DFT results

When ordered Mg0.5Zn0.5MoN2 [P-3m1] is calculated with mTASK (remark: doubtful), the CBM effective mass is 0.70 m₀. When CaCu2SiTe4 [I-42m] is calculated with GGA-PBEsol, the CBM effective mass is 0.52 m₀. We ran LAK on ordered Sr0.5Ca0.5PdO3 [Amm2] ([010] axis strained uniaxially by -2.4%) (remark: doubtful) and found that its CBM effective mass is 1.39 m₀. When Sr2AlNbO6 [Fm-3m] (+1.5% biaxial strain in the (001) plane) is calculated with LAK, the CBM effective mass is 1.00 m₀. When BiI6InNa2 [R3] ((0001) in-plane biaxial strain of +0.5%) is calculated with r²SCAN (remark: doubtful), the CBM effective mass is 0.65 m₀. When C4H4N8 [P21/c] (at 2 GPa) is calculated with HISS, the CBM effective mass is 1.35 m₀. When ordered CuAl0.5Ga0.5S0.5Se1.5 [P1] is calculated with WC, the CBM effective mass is 0.10 m₀. When HfO6TaY [P-31c] is calculated with GGA-PBEsol, the CBM effective mass is 1.07 m₀. When C9H5N [P-1] (at 4 GPa) is calculated with LDA (remark: doubtful), the CBM effective mass is 2.07 m₀. When bismuth oxysulfide (Bi2O2S) [Pnnm] ((100) in-plane biaxial strain of +0.5%) is calculated with GGA-PBEsol, the CBM effective mass is 0.18 m₀. We ran rMGGAC on wurtzite zinc telluride [P63mc] and found that its CBM effective mass is 0.24 m₀. In the lab, ZnTe (F-43m) shows an electron mass of 0.13 m_e. We ran r²SCAN+D3(BJ) on Cl2Mg2OS [C2] (remark: doubtful) and found that its CBM effective mass is 0.49 m₀.